[LDA] Co2Si (space group Fm-3m): enthalpy of formation = -0.28 eV per atom; vs measured: Co2Si (Pnma): formation enthalpy = -115 kJ/mol (298 K)
[MS-PBEl] V2NP (space group P63/mmc): enthalpy of formation = -0.82 eV per atom
[WC] InBNP (space group R3m): enthalpy of formation = -0.21 eV per atom
[PBEsol] Pd3In (space group Pmmn): enthalpy of formation = -0.46 eV per atom; vs measured: Pd3In (I4/mmm): formation enthalpy = -212.6 kJ/mol, or -0.5509 eV/atom (powder, 320 K, liquid-tin solution calorimetry)